DFT results

Cd3HgSe4 [P-43m, cubic], neutral cadmium-on-mercury antisite, 32-atom host supercell
functional: revPBE
calculated max. energy gap near EF: 0.533 eV
calculated ε(lowest unoccupied) − ε(highest occupied): 0.533 eV

CGeSi2 [R3m, rhombohedral]
functional: revPBE
D(E) averaged from about 0.2 eV below to about 0.2 eV above EF: 0.221 states/eV per atom
⟨vF⟩: 6.955 10⁵ m/s

InSc2 (10-10) surface [P63/mmc, hexagonal], slab thickness = 8.6 Å
functional: PBEsol
workfunction: 3.77 eV

zirconium(IV) oxide [Ccce, orthorhombic], niobium incorporated on the zirconium sublattice, +1.5% biaxial strain in the (110) plane, 1/8 doping
functional: PBE
length of lattice vector a: 5.070 Å
cell length b: 5.200 Å
c-axis length: 5.359 Å
⟨dNN⟩ (dopant site, 4-fold coordination): 2.020 Å
lattice volume change on a per-atom basis: -0.374 %

PbS2Zn (010) surface [Cm, monoclinic], slab thickness = 7.5 Å
functional: r2SCAN
remark: doubtful: the cells may differ in a second way, such as a distortion that only some of them made, so their differences needn't come from the stated change
ionisation energy: 5.47 eV

cubic barium zirconium oxide [Pm-3m, cubic]
functional: PBEsol
calculated band gap Eg: 3.08 eV
measured: band gap 5.3 eV (cubic perovskite)

Al8As7P [P3m1, trigonal]
functional: PBEsol
mass density: 3.544 g/cc
average nearest-neighbor distance ⟨dNN⟩: 2.431 Å
length of lattice vector a: 7.979 Å
c-axis length: 6.554 Å
average nearest-neighbor distance around As (CN = 4): 2.457 Å
average nearest-neighbor distance around P (CN = 4): 2.390 Å

B2 PdCu [Pm-3m], (110) surface, 8.5 Å film
functional: PBE
surface energy σ: 1.38 J/m^2

Ba2O6SnZr [Fm-3m, cubic], neutral tin-on-zirconium antisite, 40-atom host supercell
functional: PBEsol
calculated max. energy gap near EF: 2.941 eV
calculated ε(lowest unoccupied) − ε(highest occupied): 2.941 eV
measured: undoped BaZr0.5Sn0.5O3 (alloy, Pm-3m): band gap 4.2 eV (UV-vis diffuse reflectance at room temperature)

AlAsGa4P4 [Imm2, orthorhombic]
functional: PBEsol
mean atomic volume: 20.6 Å^3/atom

In5Al3P2Sb6 [Pm], neutral F interstitial, 32-atom cell, from the pure elements
functional: SevenNet-l3i5 (machine-learned potential)
formation energy E_f: -2.86 eV

Ga3PSb2 [Imm2, orthorhombic]
functional: HSE06@PBE
calculated band gap Eg: 0.78 eV

GeSi11 [Pmm2, orthorhombic], neutral silicon vacancy (site 5 of 7), in the germanium-rich limit, using a cell of 24 atoms
functional: r2SCAN
formation energy E_f: 3.61 eV

C2NNbW2 [P3m1, trigonal], neutral nitrogen self-interstitial, 24-atom host supercell
functional: LDA
D(E) averaged from about 0.4 eV below to about 0.4 eV above EF: 0.165 states/eV per atom

Al2As3In (11-20) surface [P3m1, trigonal], slab thickness = 6.2 Å
functional: PBE
remark: doubtful: it includes the strain energy of another functional's geometry
surface energy σ: 0.61 J/m^2

Hf2NiRu (110) surface [Fm-3m, cubic], slab thickness = 4.5 Å
functional: PBE
average nearest-neighbor distance ⟨dNN⟩: 2.599 Å
film thickness (nucleus to nucleus): 2.314 Å
closest atom–atom distance: 2.595 Å

iron hemiboride (101) surface [I4/mcm, tetragonal], slab thickness = 8.0 Å
functional: PBEsol
D(E) averaged from about 0.2 eV below to about 0.2 eV above EF: 0.794 states/eV per atom
spin polarisation near the Fermi level: -27.39 %
largest on-site spin moment: 2.324 Bohr magnetons

AuIn2Sb3 [Imm2, orthorhombic]
functional: PBEsol
length of lattice vector a: 4.619 Å
cell length b: 14.02 Å
c-axis length: 6.016 Å
mass density: 6.750 g/cc
average nearest-neighbor distance ⟨dNN⟩: 2.709 Å
closest atom–atom distance: 2.642 Å

CsH2NaO2 [Pm, monoclinic]
functional: HSE06@PBE
calculated band gap Eg: 4.11 eV

alpha-germanium(II) selenide, 2D slab, 3-layer stack
functional: LDA
electron affinity: 3.91 eV
measured: GeSe (Pnma): electron affinity 4.27 eV (ionisation energy less the band gap)

In2GaAl2P5 [Cm], neutral Al vacancy (site 2 of 2), 30-atom cell
functional: r2SCAN
remark: doubtful: the moment doesn't fit the electron count, so bands are partly filled on this k-mesh
calculated max. energy gap near EF: 0.895 eV
calculated ε(lowest unoccupied) − ε(highest occupied): 0.000 eV

Al4As3F3 [Cm, monoclinic]
functional: HSE06@PBE
calculated Eg^dir: 2.735 eV

Hf3O8Ti [I-42m, tetragonal], neutral oxygen vacancy (3-fold site), 24-site supercell, all Δμ = 0 relative to the elemental phases
functional: PBE
formation energy E_f: 5.95 eV

Co2MoNb3 [Fmm2, orthorhombic]
functional: PET-OMat-S (machine-learned potential)
lowest ω_opt(Γ) (< 0 if imaginary): 128.3 1/cm

indium(II) telluride (001) surface [Fm-3m, cubic], slab thickness = 18.5 Å
functional: PBE
workfunction: 4.24 eV

BaCo2As2 [I4/mmm], (101) surface, 3.7 Å film
functional: r2SCAN
magnetic moment: 0.59 μB per atom

rock-salt lithium iodide (110) surface, slab thickness = 8.4 Å
functional: RPBE
electron affinity: 2.05 eV
measured: LiI (Fm-3m): electron affinity 1.4 eV

L10 FeNi
functional: PBEsol
D(E) averaged from about 0.2 eV below to about 0.2 eV above EF: 0.642 states/eV per atom
⟨vF⟩: 4.631 10⁵ m/s
spin polarisation near the Fermi level: -42.61 %
largest on-site spin moment: 2.646 Bohr magnetons
measured: Fe0.5Ni0.5 (alloy, Fm-3m): ordered moment 2.6 μB (for Fe, neutron diffraction and magnetometry)

Al2NbRu4Ti [R-3m, rhombohedral]
functional: PBEsol
remark: without LO-TO splitting
highest optical phonon frequency at Γ: 323 1/cm

MoS4W [P-6m2, hexagonal], scandium incorporated on the tungsten sublattice, 1/4 substitution
functional: r2SCAN+D3(BJ)
length of lattice vector a: 3.224 Å
c-axis length: 12.22 Å
⟨dNN⟩ (dopant site, 6-fold coordination): 2.486 Å
lattice volume change on a per-atom basis: 2.287 %

C2HfZr [R-3m, rhombohedral], oxygen incorporated on the carbon sublattice, 1/14 substitution
functional: PBEsol
D(E) averaged from about 0.4 eV below to about 0.4 eV above EF: 0.159 states/eV per atom

Co3Mn (110) surface [Pmmm, orthorhombic], slab thickness = 4.0 Å
functional: PBE
remark: doubtful: the cells may differ in a second way, such as a distortion that only some of them made, so their differences needn't come from the stated change
surface energy σ: 2.04 J/m^2